Simulation summary

Nb2AsP [Imm2] was studied in HISS, where its theoretical band gap equals 0.00 eV. Within HSE, hexagonal KLuO$_{2}$ [No. 194] is found to have a theoretical smallest direct gap of 5.414 eV. Within HSE, Ti2ZnSn [I-4m2] is found to have a formation energy of -0.24 eV per atom. Within r²SCAN, Ti2S [P63/mmc] (on the lattice of Ti2Se) (remark: without LO-TO splitting) is found to have a highest zone-center phonon of 291 cm⁻¹. Mg3BN3 [P4/mmm] was studied in LDA, where its volume equals 10.3 Å³ per atom. In experiments on Mg3BN3 (P63/mmc), the volume is 12.46 Å³/atom (diffraction). Within GGA-PBEsol, orthorhombic strontium hafnate (SrHfO$_{3}$) [No. 63] (+3% biaxial strain in the (010) plane, other dimensions held) is found to have a lowest optical phonon at the zone centre (negative if imaginary) of -80.09 cm⁻¹, a mean electronic relative permittivity of 4.470 and a long-wavelength refractive index (mean over directions) of 2.114. tetragonal ordered AlAs$_{0.5}$Sb$_{0.5}$ [No. 115] was studied in LDA (remark: doubtful), where its static dielectric constant equals 12.8. monoclinic MgZn$_{2}$Hg$_{3}$Se$_{4}$Te$_{2}$ [No. 8] was studied in r²SCAN, where its electron effective mass equals 0.08 electron masses. tetragonal zircon BVO (-0.8% biaxial strain in the (001) plane) was studied in revTPSS, where its theoretical band gap equals 2.45 eV. orthorhombic ZrRuCuZn [No. 47] was studied in HSE, where its volume equals 15.2 Å³ per atom. monoclinic Cu$_{3}$AsTe$_{2}$Se$_{2}$ [No. 5] (+3% uniaxial strain along [001]) was studied in GGA-PBEsol, where its density of states within about 0.2 eV of the Fermi level equals 0.372 states/eV per atom, its energy relative to the unstrained cell equals 2.585 meV/atom and its uniaxial stress, positive in tension equals 1.210 GPa. trigonal KSrBiI$_{6}$ [No. 149] was studied in MACE-MPA-0 (machine-learned potential), where its lowest optical phonon at the zone centre (negative if imaginary) equals 13.87 cm⁻¹. Rb2K2BeAs2 [R-3m] was studied in GGA-PBEsol, where its hole mass (harmonic mean over directions) equals 1.645 m_e, its shear modulus (Hill average) equals 6.39 GPa, its Young's modulus (Hill average) equals 16.95 GPa, its elastic constant C11 equals 28.50 GPa, its elastic constant C12 equals 10.25 GPa and its elastic constant C13 equals 7.63 GPa. monoclinic InAl$_{3}$P$_{2}$Sb$_{2}$ [No. 8] (-2% biaxial strain in the (001) plane) was studied in LDA, where its volume equals 24.6 Å³ per atom. Within Stillinger-Weber (force field), Cd4ZnSTe4 [R3m] is found to have an elastic constant C44 of 19.79 GPa, a Poisson's ratio (Hill average) of 0.297, a longitudinal speed of sound in a polycrystal of 3.701 km/s, a transverse speed of sound in a polycrystal of 1.987 km/s and an elastic Debye temperature of 210.6 K. orthorhombic RhCu$_{2}$In [No. 65] was studied in optPBE-vdW, where its theoretical band gap equals 0.00 eV.